According to MS2, β-NaFeO2-type magnesium silicon nitride (+2% uniaxial deformation along [100]) has a hole effective mass m_h* harmonically averaged over directions of 1.429 mₑ.

At the GW (G0W0@PBE) level, InAl5As6 (P3m1) shows a calculated bandgap of 1.49 eV.

At the DFT-PBEsol level, orthorhombic sodium lanthanum titanate (Amm2, #38) (-2.4% isotropic strain within the (010) plane) shows a strain energy per atom of 16.65 meV atom⁻¹ and an avg. in-plane stress (+ = tension) of -9.708 GPa.

At the MACE-MPA-0 (machine-learned potential) level, hexagonal titanium monosulfide (P-6m2, #187) shows an enthalpy of formation of -1.44 eV atom⁻¹. Experiment gives TiS (P63/mmc) a formation enthalpy of -65 kcal/mol (298 K).

According to DFT-PBEsol, tetragonal lead hafnium ruthenium oxide (Pb2HfRuO6) (I4mm, #107) has a density of electronic states g(E) within roughly 0.2 eV on either side of the Fermi level of 0.305 states/eV per atom, a spin polarisation in the vicinity of the Fermi level of -80.35 % and a maximum site-projected spin moment of 1.356 Bohr magnetons.

According to PET-OMAD-S+D3(BJ) (machine-learned potential), In3GaSe3S (P3m1) (remark: without LO-TO splitting) has a top zone-centre optical mode of 282 cm⁻¹.

At the optB88-vdW level, orthorhombic zirconium hafnium molybdenum silicide (ZrHfMo2Si4) (Pmm2, #25) shows a density of electronic states g(E) within roughly 0.2 eV on either side of the Fermi level of 0.712 states/eV per atom.

At the SevenNet-0+D3(BJ) (machine-learned potential) level, rhombohedral lanthanum indate (R-3c, #167) shows a V/N of 14.2 Å³/atom. In the lab, LaInO3 (Pnma) shows a volume of 13.97 Å³/atom (295 K, diffraction).